First-principles data

MgZn3O4 in Amm2, no. 38, under uniaxial strain of -3% in the [010] direction, other dimensions fixed by HSE06@PBE -> calculated band gap 3.03 eV; vs measured: Mg0.25Zn0.75O (alloy, wurtzite, P63mc): band gap 3.8 eV (film, 300 K, optical absorption)
TiAl in P-6m2, no. 187, biaxial ε_∥ = -1%, (0001) plane by EAM (force field) (remark: without LO-TO splitting) -> highest zone-center phonon 413 cm⁻¹
Y2AgO4 in I4/mmm by DFT-r2SCAN (remark: doubtful) -> density of states within about 0.2 eV of the Fermi level 0.071 states/eV per atom
NbV3O8 in P2/m, no. 10 by DFT-PBEsol -> magnetic moment 0.33 μB per atom
KFeHf2O6 in Amm2 by r2SCAN+rVV10 -> largest spin moment on one atom 4.025 μB
H2S in P42nm, no. 102 by GW (G0W0@PBE) -> calculated band gap 6.88 eV
SnSiO4 in C2/m, no. 12 by DFT-PBE -> calculated band gap 2.71 eV
TiPtSi2 in Pm, +2% uniaxial strain along [100] by DFT-PBEsol -> longest distance from Ti to its first shell of neighbours 3.081 Å, mean transverse strain -0.872 %
L11 PtAg in R-3m, no. 166 by DFT-PBEsol -> density of states within about 0.2 eV of the Fermi level 0.405 states/eV per atom, mean Fermi velocity 8.372 10⁵ m/s
KRbO8I2 in R-3m, no. 166 by DFT-PBEsol -> electron effective mass 0.79 electron masses
SnGe4Si in P3m1, no. 156, ε_biax = -2.25% in the (11-20) plane, all other strains zero by PBE0 -> calculated band gap 0.00 eV
SiP2O7 in P63/m, no. 176, ε_biax = +3% in the (0001) plane, all other strains zero by SevenNet-0 (machine-learned potential) -> lowest optical phonon at the zone centre (negative if imaginary) 76.56 cm⁻¹
Ba2AlTaO6 in Fm-3m, no. 225, initial space group C2/m by RPBE -> energy relative to the Fm-3m structure 0.01 meV/atom, Poisson's ratio (Hill average) 0.240, longitudinal speed of sound in a polycrystal 6.140 km/s, transverse speed of sound in a polycrystal 3.592 km/s, elastic Debye temperature 501.0 K
NbHg6 in Fm-3m, no. 225, using the CrHg6 cell parameters by BLYP -> density of states within about 0.2 eV of the Fermi level 0.874 states/eV per atom
BaClI in F-43m, no. 216, using the SrClI cell parameters by MACE-MPA-0 (machine-learned potential) -> elastic constant C11 62.93 GPa, elastic constant C12 30.69 GPa, elastic constant C44 -0.40 GPa
ScIn3N4 in P3m1, +1.6% biaxial strain in the (0001) plane, other dimensions held by DFT-HSE06 -> calculated band gap 1.48 eV
CsCl-type AlRu, using the TiRu cell parameters by PET-MAD-S 1.6 (machine-learned potential) -> bulk modulus 142 GPa; vs measured: unstrained AlRu (Pm-3m): bulk modulus 208 GPa
GeSe, isolated sheet, uniaxial strain of +1.2% parallel to the shortest primitive vector by DFT-PBEsol -> lowest optical phonon at the zone centre (negative if imaginary) 53.42 cm⁻¹
LuGa2AlS6 in R3, no. 146, ε_biax = +4.5% in the (0001) plane, all other strains zero by rev-vdW-DF2 -> hole mass (harmonic mean over directions) 0.625 m_e
rock-salt HfC in Fm-3m, no. 225, biaxial ε_∥ = -1%, (001) plane by RPBE (remark: without LO-TO splitting) -> highest zone-center phonon 452 cm⁻¹
Zn2As2O7 in C2/m, no. 12, under uniaxial strain of +2% in the [010] direction, other dimensions fixed by CHGNet 0.3.0 (machine-learned potential) -> energy relative to the unstrained cell 1.873 meV/atom, uniaxial stress, positive in tension 2.389 GPa
ferroelectric LiNbO3, +2.4% [11-20] uniaxial strain by SevenNet-0 (machine-learned potential) -> lowest optical phonon at the zone centre (negative if imaginary) 132.3 cm⁻¹
CdSiN2 in P3m1, no. 156, pressure: 3 GPa by DFT-PBE -> lattice constant a 3.128 Å, lattice constant c 5.774 Å, density 5.719 g/cm³, mean distance to the nearest neighbour 1.837 Å
Hf3Zr2N5 in R-3m, no. 166 by DFT-PBE -> density 11.04 g/cm³, mean distance to the nearest neighbour 2.266 Å, lattice constant a 3.224 Å, lattice constant c 39.49 Å, mean distance from the Zr site to its 6 nearest neighbours 2.302 Å
Hf2WVO8 in Cmmm by DFT-PBEsol -> magnetic moment 0.24 μB per atom
Ge11C in P3m1, +0.8% biaxial strain in the (0001) plane by DFT-r2SCAN -> density of states within about 0.4 eV of the Fermi level 0.071 states/eV per atom, energy relative to the unstrained cell 1.457 meV/atom, mean in-plane stress, positive in tension 1.420 GPa
InGa2As3 in Imm2, no. 44, +4.5% [001] uniaxial strain by DFT-PBE -> longest distance from In to its first shell of neighbours 2.692 Å, mean transverse strain -1.295 %
GeS, isolated sheet, ε_biax = -0.5% in plane by HSEsol -> ionization energy 5.47 eV
CdHgPCl in Pmm2, no. 25, biaxial ε_∥ = +2.4%, (010) plane by HSE06@PBE -> calculated band gap 1.70 eV
BaFe2PAs in I4mm, no. 107, +2.4% [110] uniaxial strain by DFT-r2SCAN -> lattice constant a 3.894 Å, lattice constant c 12.39 Å, density 6.274 g/cm³, mean distance to the nearest neighbour 2.445 Å, shortest distance from Ba to its first shell of neighbours 3.356 Å, longest distance from Ba to its first shell of neighbours 4.229 Å
FeCoPtNi in Pmm2, no. 25, +0.8% [010] uniaxial strain by DFT-r2SCAN -> density of states within about 0.2 eV of the Fermi level 0.809 states/eV per atom, mean Fermi velocity 3.225 10⁵ m/s, spin polarisation near the Fermi level -63.19 %, largest spin moment on one atom 3.037 μB
TiS in P63/mmc, +1.5% biaxial strain in the (0001) plane by DFT (LDA) -> lowest optical phonon at the zone centre (negative if imaginary) 258.2 cm⁻¹